First-principles data

GGA-PBEsol predicts that LaAgO2 [R-3m, no. 166] (external pressure of 10 GPa) has a calculated direct band gap of 2.840 eV.
DFT-LDA predicts that SiI4 [P-43m, no. 215] has a calculated direct band gap of 1.724 eV.
PBE+D3(BJ) predicts that ZrTiS4 [P-3m1, no. 164] (strained +3.6% in shear between [0001] and [1-100]) (remark: doubtful: the gap is so narrow that the bands may be crossed or inverted) has a calculated direct band gap of 0.282 eV.
HSE06@PBE gives NaMg4LaSb4 [P2/m, no. 10] a calculated direct band gap of 0.934 eV.
HSEsol gives a sheet of RbI a calculated direct band gap of 4.965 eV.
vdW-DF-cx predicts that fluorite TiO2 [Fm-3m] has a calculated direct band gap of 1.846 eV. Experimentally, TiO2 (anatase, I41/amd) has a smallest direct gap of 3.98 eV (experiment quoted from earlier work).
HSE06@PBE predicts that ZrSn3S8 [R-3m, no. 166] (-3% uniaxial deformation along [0001], cell otherwise fixed) has a calculated direct band gap of 1.472 eV.
r²SCAN predicts that InScO3 [P63/mmc] (on the lattice of InGaO3) has a calculated direct band gap of 3.673 eV.
GGA-PBEsol predicts that Cs2LiInCl6 [R-3m, no. 166] has a calculated direct band gap of 3.360 eV.
HSE06+D3(BJ) gives InAlS3 [P63/mmc, no. 194] a calculated direct band gap of 1.996 eV.
r²SCAN gives KBiHf2O6 [Amm2, no. 38] (external pressure of 10 GPa) a calculated direct band gap of 4.580 eV.
GW (G₀W₀@LDA) gives TiSiO4 [Cmmm, no. 65] ((001)-plane biaxial strain: +1.6%) a calculated direct band gap of 2.789 eV.
HSE06@PBE gives rock salt ZnO [Fm-3m, no. 225] ((001)-plane biaxial strain: +1.6%) a calculated direct band gap of 3.631 eV. Experimentally, unstrained ZnO (P63mc) has a band gap of 3.35 eV (300 K).
HSE06@PBE gives InAlP2 [P-4m2, no. 115] (+2.4% uniaxial deformation along [001], cell otherwise fixed) a calculated direct band gap of 2.335 eV. Experiment gives In0.5Al0.5P (zincblende random alloy, F-43m) a smallest direct gap of 2.6 eV (film, low-temperature optical absorption).
HSE06@PBE predicts that chalcopyrite BeSiAs2 [I-42d, no. 122] has a calculated direct band gap of 1.627 eV.
HSE03 predicts that w-AlN has a calculated direct band gap of 5.292 eV. In the lab, it shows a band gap of 6.2 eV (2H, 300 K).
HSE06@PBE predicts that InGaO3 [Cm, no. 8] has a calculated direct band gap of 3.120 eV. Experiment gives InGaO3 (β-Ga2O3 type, C2/m) a band gap of 3.3 eV (approximate).
GGA-PBE gives corundum-type In2O3 ((0001)-plane biaxial strain: -2%) a calculated direct band gap of 1.346 eV. Experiment gives unstrained In2O3 (cubic bixbyite, Ia-3) a band gap of 2.7 eV (single crystal, photoemission).
rev-vdW-DF2 predicts that Pb2ZnO3 [P4mm, no. 99] has a calculated direct band gap of 1.600 eV.
HSEsol predicts that HfGeO4 [Cmmm, no. 65] (in the TiGeO4 lattice) has a calculated direct band gap of 3.576 eV.
rev-vdW-DF2 predicts that WMoO6 [P21/m, no. 11] ((001)-plane biaxial strain: +2%) has a calculated direct band gap of 2.366 eV.
GW (G₀W₀@PBEsol) gives cinnabar HgTe [P3121, no. 152] a calculated direct band gap of 1.245 eV. In experiments on HgTe (F-43m), the band gap is 0 eV (a semimetal, at an unstated temperature).
HSE06@PBE predicts that orthorhombic SnF2 has a calculated direct band gap of 4.835 eV.
HSE predicts that BaPbTi2O6 [Pmm2, no. 25] ((100)-plane biaxial strain: -1.5%) has a calculated direct band gap of 4.008 eV.